Simulation summary

NiTiTeO₆ (space group #163) / Boltzmann equation in r2SCAN+U / share of the lattice thermal conductivity that is tunnelling between modes at 300 K by the Boltzmann equation in r2SCAN+U: 4.51 % / mean width of the phonons, as a share of their frequency, in r2SCAN+U at 300 K: 1.8 %
BaAl₂O(BO₃)₂ (space group #155) / HSE06 hybrid DFT / calculated least direct gap: 6.42 eV / density: 3.02 g/cm³ / energy above competing phases: 2 meV/atom; vs experiment: optical gap 6.19 eV